Simulation summary

## cubic GaLaO$_{3}$
PBE results
density ρ: 7.125 g/cm^3
mean nearest-neighbour distance: 2.117 Å
a-axis length: 3.911 Å
closest interatomic contact involving gallium: 1.955 Å
measured: GaLaO3 (perovskite, Pnma): density 7.208 g/cm³ (from unit-cell volume)

## LuAl2N3 (Immm)
PBE results
density ρ: 7.205 g/cm^3
mean nearest-neighbour distance: 2.072 Å
a-axis length: 3.025 Å
lattice constant b: 4.529 Å
cell parameter along the c axis: 9.117 Å
average distance from the Al site to its 6 nearest neighbors: 2.144 Å

## hexagonal close-packed Mo
PBE results
density ρ: 9.873 g/cm^3
mean nearest-neighbour distance: 2.758 Å
a-axis length: 2.758 Å
cell parameter along the c axis: 4.899 Å
average distance from the Mo site to its 12 nearest neighbors: 2.840 Å
measured: Mo (bcc, Im-3m): density 10.24 g/cm³ (293 K)

## Lu2GaP3 (P-6m2)
LDA results
density ρ: 7.509 g/cm^3
mean nearest-neighbour distance: 2.645 Å
a-axis length: 3.725 Å
cell parameter along the c axis: 9.431 Å
average distance from the Lu site to its 8 nearest neighbors: 2.819 Å

## CdI2-type SnSe$_{2}$
PBE+D3(BJ) results
density ρ: 5.984 g/cm^3
mean nearest-neighbour distance: 2.731 Å
a-axis length: 3.841 Å
cell parameter along the c axis: 6.008 Å
average distance from the Sn site to its 6 nearest neighbors: 2.731 Å
measured: density 6.01 g/cm³ (trigonal), a = 3.83 Å (CdI2-type layered, single crystal, HRTEM)

## GeInSbSe$_{4}$ (I-4m2)
LDA results
density ρ: 6.135 g/cm^3
mean nearest-neighbour distance: 2.751 Å
a-axis length: 5.572 Å
cell parameter along the c axis: 10.90 Å
average distance from the In site to its 6 nearest neighbors: 2.767 Å

## Ga$_{2}$Mg$_{3}$N$_{4}$ (C2/c)
PBE results
density ρ: 4.227 g/cm^3
mean nearest-neighbour distance: 2.026 Å
a-axis length: 10.37 Å
lattice constant b: 7.209 Å
cell parameter along the c axis: 5.640 Å
lattice parameter β (conventional cell): 91.11 deg

## Al$_{2}$InSb$_{3}$ (Cm)
PBEsol results
density ρ: 4.776 g/cm^3
mean nearest-neighbour distance: 2.691 Å
a-axis length: 16.47 Å
lattice constant b: 4.432 Å
cell parameter along the c axis: 10.58 Å
lattice parameter β (conventional cell): 105.9 deg

## ZrGe$_{3}$O$_{8}$ (Cmmm)
PBEsol results
density ρ: 5.888 g/cm^3
mean nearest-neighbour distance: 1.917 Å
a-axis length: 6.349 Å
lattice constant b: 6.491 Å
cell parameter along the c axis: 5.983 Å
average distance from the Ge site to its 6 nearest neighbors: 1.919 Å

## magnesite (MgCO$_{3}$)
PBE results
density ρ: 2.912 g/cm^3
mean nearest-neighbour distance: 1.463 Å
a-axis length: 4.685 Å
cell parameter along the c axis: 15.18 Å
average distance from the Mg site to its 6 nearest neighbors: 2.126 Å
measured: density 3.01 g/cm³, a = 4.62, c = 14.99 Å (magnesite)

## Er (Fm-3m), -0.8% uniaxial strain along [001]
PBEsol results
density ρ: 9.182 g/cm^3
mean nearest-neighbour distance: 3.491 Å
shortest center-to-vertex distance in the Er coordination polyhedron: 3.491 Å
longest Er–X distance (X = first-shell neighbor): 3.510 Å
mean transverse normal strain: 0.299 %
measured: unstrained Er (hcp, P63/mmc): density 9066 kg/m³ (297 K)

## zinc-blende InP (F-43m), +1.5% uniaxial strain along [110]
r2SCAN results
density ρ: 4.673 g/cm^3
mean nearest-neighbour distance: 2.558 Å
shortest center-to-vertex distance in the P coordination polyhedron: 2.558 Å
longest P–X distance (X = first-shell neighbor): 2.568 Å
mean transverse normal strain: -0.415 %
measured: unstrained InP (cubic -43m, F-43m): density 4787 kg/m³

## WY$_{2}$O$_{6}$ (Ccce)
PBEsol results
density ρ: 6.683 g/cm^3
mean nearest-neighbour distance: 1.987 Å
a-axis length: 5.412 Å
lattice constant b: 15.50 Å
cell parameter along the c axis: 5.424 Å
average distance from the Y site to its 6 nearest neighbors: 2.327 Å
measured: WY2O6 (P21/m): density 6630 kg/m³

## CrMoO$_{6}$ (Amm2)
rev-vdW-DF2 results
density ρ: 3.611 g/cm^3
mean nearest-neighbour distance: 1.693 Å
a-axis length: 6.914 Å
lattice constant b: 5.714 Å
cell parameter along the c axis: 5.680 Å
average distance from the Mo site to its 6 nearest neighbors: 1.980 Å

## Ta$_{3}$WS$_{3}$Se$_{5}$ (Pm)
PBE+D3(BJ) results
density ρ: 8.365 g/cm^3
mean nearest-neighbour distance: 2.492 Å
a-axis length: 5.803 Å
lattice constant b: 3.344 Å
cell parameter along the c axis: 12.46 Å
lattice parameter β (conventional cell): 90.74 deg

## Ti$_{2}$BiLaO$_{6}$ (R32)
PBE results
density ρ: 7.206 g/cm^3
mean nearest-neighbour distance: 2.104 Å
a-axis length: 5.711 Å
cell parameter along the c axis: 13.21 Å
average distance from the Ti site to its 6 nearest neighbors: 2.023 Å